Task: estimate the DFT (PBE) result for B1 CsBr (-4.5% biaxial strain in the (001) plane).
Answer: lowest zone-centre optic mode frequency (negative when imaginary) 48.25 cm-1

Q: What does DFT (PBEsol) give for Mo2WTa2 [#12] (+1.5% biaxial strain in the (001) plane)?
A: The DOS within ~0.2 eV of E_F is 0.497 states/eV per atom, the elastic strain energy is 7.768 meV per atom and the mean in-plane stress (negative in compression) is 5.269 GPa.

Q: What does PBE0@PBE give for InPS4 [#82] (+1% biaxial strain in the (001) plane)?
A: The calculated E_g^dir is 4.275 eV.
As measured, unstrained InPS4 (I-4) has a band gap of 3.44 eV.

Task: estimate the MACE-MPA-0 (machine-learned potential) result for MgGeN2 [#156] (-1.5% uniaxial strain along [0001]) (remark: without LO-TO splitting).
Answer: ω_max(Γ) 795 cm-1